## ZrTiC2 in P-3m1
HSE06 results
C33: 491.0 GPa
C44: 183.9 GPa
Poisson's ratio (Voigt–Reuss–Hill average): 0.208
longitudinal sound velocity v<sub>l</sub> (polycrystalline): 9.145 km s⁻¹
transverse wave speed c<sub>T</sub> in a polycrystalline solid: 5.553 km s⁻¹
elastic Debye temperature θ<sub>D</sub>: 810.4 K

## Ti<sub>2</sub>Si in No. 140, using the Ti<sub>2</sub>Ge cell parameters
r2SCAN results
C33: 242.2 GPa
C44: 114.5 GPa
Poisson's ratio (Voigt–Reuss–Hill average): 0.191
longitudinal sound velocity v<sub>l</sub> (polycrystalline): 7.661 km s⁻¹
transverse wave speed c<sub>T</sub> in a polycrystalline solid: 4.733 km s⁻¹
elastic Debye temperature θ<sub>D</sub>: 615.0 K

## Ag6Pd in R-3
PBEsol results
C33: 205.5 GPa
C44: 32.94 GPa
Poisson's ratio (Voigt–Reuss–Hill average): 0.364
longitudinal sound velocity v<sub>l</sub> (polycrystalline): 4.063 km s⁻¹
transverse wave speed c<sub>T</sub> in a polycrystalline solid: 1.880 km s⁻¹
elastic Debye temperature θ<sub>D</sub>: 248.7 K

## Ca2SrUO6 in R-3
PBEsol+U+D4 results
C33: 148.6 GPa
C44: 45.64 GPa
Poisson's ratio (Voigt–Reuss–Hill average): 0.300
longitudinal sound velocity v<sub>l</sub> (polycrystalline): 5.564 km s⁻¹
transverse wave speed c<sub>T</sub> in a polycrystalline solid: 2.975 km s⁻¹
elastic Debye temperature θ<sub>D</sub>: 397.9 K

## InScCu<sub>2</sub>O<sub>4</sub> in No. 166
PBEsol results
C33: 366.6 GPa
C44: 18.89 GPa
Poisson's ratio (Voigt–Reuss–Hill average): 0.365
longitudinal sound velocity v<sub>l</sub> (polycrystalline): 5.957 km s⁻¹
transverse wave speed c<sub>T</sub> in a polycrystalline solid: 2.744 km s⁻¹
elastic Debye temperature θ<sub>D</sub>: 390.7 K

## GeSi7 in P-4m2
PBEsol results
C33: 151.2 GPa
C44: 72.85 GPa
Poisson's ratio (Voigt–Reuss–Hill average): 0.227
theoretical Vickers hardness (H<sub>v</sub>, empirical model): 9.143 GPa
longitudinal sound velocity v<sub>l</sub> (polycrystalline): 7.902 km s⁻¹
transverse wave speed c<sub>T</sub> in a polycrystalline solid: 4.696 km s⁻¹

## CaLiGa3 in I-4m2
PBEsol results
C33: 95.58 GPa
C44: 35.10 GPa
Poisson's ratio (Voigt–Reuss–Hill average): 0.227
longitudinal sound velocity v<sub>l</sub> (polycrystalline): 4.660 km s⁻¹
transverse wave speed c<sub>T</sub> in a polycrystalline solid: 2.769 km s⁻¹
elastic Debye temperature θ<sub>D</sub>: 342.1 K

## Pt<sub>2</sub>VLi in No. 123
PBEsol results
remark: doubtful
C33: 116.8 GPa
Poisson's ratio (Voigt–Reuss–Hill average): 0.226
longitudinal sound velocity v<sub>l</sub> (polycrystalline): 4.179 km s⁻¹

## MoSnNa<sub>2</sub>N<sub>4</sub> in No. 82
PBEsol results
C33: 86.03 GPa
C44: 45.15 GPa
Poisson's ratio (Voigt–Reuss–Hill average): 0.297
longitudinal sound velocity v<sub>l</sub> (polycrystalline): 5.151 km s⁻¹
transverse wave speed c<sub>T</sub> in a polycrystalline solid: 2.767 km s⁻¹
elastic Debye temperature θ<sub>D</sub>: 369.4 K

## Na2MgH4 in I4/mmm
AM05 results
C33: 58.01 GPa
C44: 25.32 GPa
Poisson's ratio (Voigt–Reuss–Hill average): 0.192
longitudinal sound velocity v<sub>l</sub> (polycrystalline): 6.688 km s⁻¹
transverse wave speed c<sub>T</sub> in a polycrystalline solid: 4.129 km s⁻¹
elastic Debye temperature θ<sub>D</sub>: 580.7 K

## ε-dititanium nitride
PBEsol results
C33: 461.0 GPa
C44: 149.6 GPa
Poisson's ratio (Voigt–Reuss–Hill average): 0.256
longitudinal sound velocity v<sub>l</sub> (polycrystalline): 8.794 km s⁻¹
transverse wave speed c<sub>T</sub> in a polycrystalline solid: 5.039 km s⁻¹
elastic Debye temperature θ<sub>D</sub>: 727.3 K

## TiFr<sub>2</sub>H<sub>6</sub> in No. 164, using the Fr<sub>2</sub>HfH<sub>6</sub> cell parameters
PBEsol results
C33: 12.18 GPa
C44: 8.10 GPa
Poisson's ratio (Voigt–Reuss–Hill average): 0.217
longitudinal sound velocity v<sub>l</sub> (polycrystalline): 2.090 km s⁻¹
transverse wave speed c<sub>T</sub> in a polycrystalline solid: 1.257 km s⁻¹
elastic Debye temperature θ<sub>D</sub>: 154.5 K

## Nb<sub>3</sub>S<sub>2</sub> in No. 139
vdW-DF2 results
C33: 46.78 GPa
C44: 10.71 GPa
Poisson's ratio (Voigt–Reuss–Hill average): 0.256

## ordered AgIn<sub>0.5</sub>Ga<sub>0.5</sub>S<sub>2</sub> in No. 164
r2SCAN results
C33: 237.5 GPa
C44: 1.09 GPa
Poisson's ratio (Voigt–Reuss–Hill average): 0.406

## CoRuNb in No. 194
HSE12 results
C33: 483.1 GPa
C44: 109.4 GPa
Poisson's ratio (Voigt–Reuss–Hill average): 0.295
longitudinal sound velocity v<sub>l</sub> (polycrystalline): 6.660 km s⁻¹
transverse wave speed c<sub>T</sub> in a polycrystalline solid: 3.592 km s⁻¹
elastic Debye temperature θ<sub>D</sub>: 503.7 K

## ordered Mg<sub>0.25</sub>Zn<sub>0.75</sub>S<sub>0.5</sub>Se<sub>0.5</sub> in No. 160
PBEsol results
C33: 116.8 GPa
C44: 20.50 GPa
Poisson's ratio (Voigt–Reuss–Hill average): 0.328
longitudinal sound velocity v<sub>l</sub> (polycrystalline): 4.852 km s⁻¹
transverse wave speed c<sub>T</sub> in a polycrystalline solid: 2.453 km s⁻¹
elastic Debye temperature θ<sub>D</sub>: 293.8 K

## yttrium diboride in No. 191, using the NpB<sub>2</sub> cell parameters
r2SCAN results
C33: 349.2 GPa
C44: 165.6 GPa
Poisson's ratio (Voigt–Reuss–Hill average): 0.170
longitudinal sound velocity v<sub>l</sub> (polycrystalline): 8.833 km s⁻¹
transverse wave speed c<sub>T</sub> in a polycrystalline solid: 5.568 km s⁻¹
elastic Debye temperature θ<sub>D</sub>: 807.9 K

## Al<sub>4</sub>In<sub>2</sub>As<sub>5</sub>P in No. 156
PBEsol results
C33: 139.4 GPa
C44: 27.60 GPa
Poisson's ratio (Voigt–Reuss–Hill average): 0.286
theoretical Vickers hardness (H<sub>v</sub>, empirical model): 5.135 GPa
longitudinal sound velocity v<sub>l</sub> (polycrystalline): 5.162 km s⁻¹
transverse wave speed c<sub>T</sub> in a polycrystalline solid: 2.824 km s⁻¹

## MoCo2Al3 in P4/mmm
r2SCAN results
C33: 189.9 GPa
C44: 133.4 GPa
Poisson's ratio (Voigt–Reuss–Hill average): 0.324
longitudinal sound velocity v<sub>l</sub> (polycrystalline): 6.685 km s⁻¹
transverse wave speed c<sub>T</sub> in a polycrystalline solid: 3.412 km s⁻¹
elastic Debye temperature θ<sub>D</sub>: 490.1 K

## Cd<sub>2</sub>Cu<sub>2</sub>Ca<sub>3</sub>P<sub>4</sub> in No. 164
PBEsol results
C33: 98.28 GPa
C44: 41.80 GPa
Poisson's ratio (Voigt–Reuss–Hill average): 0.234
longitudinal sound velocity v<sub>l</sub> (polycrystalline): 5.392 km s⁻¹
transverse wave speed c<sub>T</sub> in a polycrystalline solid: 3.178 km s⁻¹
elastic Debye temperature θ<sub>D</sub>: 389.5 K

## Rh2CoAl4 in P4/mmm
PBEsol results
C33: 263.0 GPa
C44: 78.27 GPa
Poisson's ratio (Voigt–Reuss–Hill average): 0.317
longitudinal sound velocity v<sub>l</sub> (polycrystalline): 6.418 km s⁻¹
transverse wave speed c<sub>T</sub> in a polycrystalline solid: 3.320 km s⁻¹
elastic Debye temperature θ<sub>D</sub>: 459.1 K

## åkermanite (dicalcium magnesium disilicate)
r2SCAN results
C33: 166.2 GPa
C44: 30.52 GPa
Poisson's ratio (Voigt–Reuss–Hill average): 0.313
longitudinal sound velocity v<sub>l</sub> (polycrystalline): 7.232 km s⁻¹
transverse wave speed c<sub>T</sub> in a polycrystalline solid: 3.770 km s⁻¹
elastic Debye temperature θ<sub>D</sub>: 537.7 K
experimental value: C33 = 151 GPa (295 K, piezoelectric resonance), C44 = 30 GPa (295 K, piezoelectric resonance)

## Ni2PdIn4 in R-3m
PBEsol results
C33: 115.3 GPa
C44: 50.54 GPa
Poisson's ratio (Voigt–Reuss–Hill average): 0.402
longitudinal sound velocity v<sub>l</sub> (polycrystalline): 3.819 km s⁻¹
transverse wave speed c<sub>T</sub> in a polycrystalline solid: 1.546 km s⁻¹
elastic Debye temperature θ<sub>D</sub>: 195.8 K

## TaPt6Sn in P4/mmm, on the lattice of TaPt6Ga
HSE06 results
C33: 418.5 GPa
C44: 114.0 GPa
Poisson's ratio (Voigt–Reuss–Hill average): 0.343
longitudinal sound velocity v<sub>l</sub> (polycrystalline): 4.739 km s⁻¹
transverse wave speed c<sub>T</sub> in a polycrystalline solid: 2.315 km s⁻¹
elastic Debye temperature θ<sub>D</sub>: 312.3 K

## AuScHg in No. 189
r2SCAN results
C33: 98.23 GPa
C44: 35.12 GPa
Poisson's ratio (Voigt–Reuss–Hill average): 0.367
longitudinal sound velocity v<sub>l</sub> (polycrystalline): 3.396 km s⁻¹
transverse wave speed c<sub>T</sub> in a polycrystalline solid: 1.555 km s⁻¹
elastic Debye temperature θ<sub>D</sub>: 192.0 K

## Mn3Ir in P63/mmc, at 2 GPa
PBEsol results
C33: 659.4 GPa
C44: 188.8 GPa
Poisson's ratio (Voigt–Reuss–Hill average): 0.266
longitudinal sound velocity v<sub>l</sub> (polycrystalline): 6.676 km s⁻¹
transverse wave speed c<sub>T</sub> in a polycrystalline solid: 3.768 km s⁻¹
elastic Debye temperature θ<sub>D</sub>: 557.6 K

## ZnCu<sub>2</sub>PdY<sub>4</sub> in No. 166
PBEsol results
C33: 134.2 GPa
C44: 35.86 GPa
Poisson's ratio (Voigt–Reuss–Hill average): 0.301
longitudinal sound velocity v<sub>l</sub> (polycrystalline): 4.445 km s⁻¹
transverse wave speed c<sub>T</sub> in a polycrystalline solid: 2.372 km s⁻¹
elastic Debye temperature θ<sub>D</sub>: 287.4 K

## Li<sub>4</sub>Au in No. 87
PBEsol results
C33: 46.44 GPa
C44: 19.76 GPa
Poisson's ratio (Voigt–Reuss–Hill average): 0.316
longitudinal sound velocity v<sub>l</sub> (polycrystalline): 3.171 km s⁻¹
transverse wave speed c<sub>T</sub> in a polycrystalline solid: 1.646 km s⁻¹
elastic Debye temperature θ<sub>D</sub>: 219.2 K

## Ca<sub>4</sub>SbSe<sub>2</sub>Cl in No. 139
HSE06 results
C33: 76.01 GPa
C44: 22.76 GPa
Poisson's ratio (Voigt–Reuss–Hill average): 0.227
longitudinal sound velocity v<sub>l</sub> (polycrystalline): 4.713 km s⁻¹
transverse wave speed c<sub>T</sub> in a polycrystalline solid: 2.802 km s⁻¹
elastic Debye temperature θ<sub>D</sub>: 304.7 K

## PtRuLaSi<sub>2</sub> in No. 129
PBEsol results
C33: 221.2 GPa
C44: 63.02 GPa
Poisson's ratio (Voigt–Reuss–Hill average): 0.316
longitudinal sound velocity v<sub>l</sub> (polycrystalline): 5.153 km s⁻¹
transverse wave speed c<sub>T</sub> in a polycrystalline solid: 2.671 km s⁻¹
elastic Debye temperature θ<sub>D</sub>: 342.8 K

## Y<sub>4</sub>SeS<sub>2</sub> in No. 166
r2SCAN+rVV10 results
C33: 129.7 GPa
C44: 42.81 GPa
Poisson's ratio (Voigt–Reuss–Hill average): 0.281

## Zr2TiZn3 in P4/mmm
PBEsol results
C33: 153.0 GPa
C44: 86.24 GPa
Poisson's ratio (Voigt–Reuss–Hill average): 0.313
longitudinal sound velocity v<sub>l</sub> (polycrystalline): 5.200 km s⁻¹
transverse wave speed c<sub>T</sub> in a polycrystalline solid: 2.714 km s⁻¹
elastic Debye temperature θ<sub>D</sub>: 352.7 K